Calculated properties

When Co3Al5 (Pm, no. 6) (+1% equibiaxial strain in (001)) is calculated with PET-OMat-S (machine-learned potential), the strain energy per atom is 2.245 meV per atom and the mean in-plane stress σ_∥ (positive = tensile) is 2.704 GPa. When indium bismuthide (Pmmn, no. 59) is calculated with WC, the electronic DOS g(E_F) is 0.464 states/eV per atom. We ran DFT-PBE on Cs3Bi (Fm-3m) and found that its K_0 is 8 GPa. We ran PET-OMAD-S (machine-learned potential) on Ca3NiReSe7 (I4mm, no. 107) (pressurized to 4.5 GPa) and found that its atomic volume is 20.8 Å³ per atom. When BiSbSe2I2 (Pmn21, no. 31) (-2.25% equibiaxial strain in (010)) is calculated with PBE+D3(BJ), the atomic volume is 30.4 Å³ per atom. As measured, SiC (F-43m) has a formation enthalpy of -73.1 kJ/mol, or -0.379 eV per atom (give or take 0.033, at 298 K). We ran SevenNet-0 (machine-learned potential) on 51R-silicon carbide (R3m, no. 160) and found that its ΔH_f is -0.28 eV per atom. Measurements on unstrained CV2 (Pbcn) find a volume of 10.99 Å³/atom (diffraction). We ran MACE-MPA-0 (machine-learned potential) on CV2 (P-3m1) (+0.75% biaxial strain in the (0001) plane) and found that its atomic volume is 11.0 Å³ per atom. We ran DFT-r2SCAN on a 2D form of SnSeTe (remark: doubtful) and found that its ionization energy is 5.29 eV. We ran DFT-PBE on Ru2Co2CuAl3 (P2/m) (+1.5% biaxial strain in the (001) plane) and found that its d_max from Co to its first coordination shell is 2.553 Å and its strain along the (001) plane normal is -1.572 %. When m-lithium zirconate is calculated with rigid-ion Morse (force field), the atomic volume is 10.1 Å³ per atom. Measurements on unstrained TiO2 (anatase, I41/amd) find an electron mass of 1 m_e (approximate). We ran GFN1-xTB (tight binding) on anatase TiO2 (I41/amd) (-1.6% biaxial strain in the (100) plane) (remark: doubtful) and found that its electron effective mass m* is 1.05 m_0. When Y3Mn8C6 (Fmmm, no. 69) is calculated with DFT-PBE, the a-axis length is 5.043 Å, the unit-cell parameter b is 9.319 Å and the cell parameter along the c axis is 16.12 Å. When Zn5Se2Te3 (Cm, no. 8) is calculated with GLLB-SC, the electron effective mass m* is 0.10 m_0. When Mn3Zn2Ga (P4/mmm, no. 123) is calculated with PET-OMat-S (machine-learned potential), the K_0 is 97 GPa. When CaLaAlO4 (I4mm, no. 107) is calculated with DFT-PBE, the computed bandgap energy is 3.07 eV. When KNaGa2Te4 (I422, no. 97) (+2% strain applied along the [110] axis) is calculated with DFT-r2SCAN (remark: without LO-TO splitting), the top zone-centre optical mode is 227 cm-1.